Calculated properties

As measured, unstrained ZrPbO3 (Amm2) has a volume of 14.36 Å³/atom (diffraction). ZrPbO3 (space group Amm2) ((100) biaxial strain, ε = -3%) was studied in PBEsol, where its volume equals 13.9 A^3/atom. ReMnSr2O6 (space group Fm-3m) was studied in PBEsol (remark: doubtful), where its computed band gap equals 0.00 eV. V2SrK2O7 (space group I4/mmm) was studied in PBE+U, where its a-axis lattice constant equals 3.858 angstrom and its lattice constant c equals 21.39 angstrom. Within WC, rock-salt BaS (space group Fm-3m) is found to have an electron effective mass of 0.40 mₑ.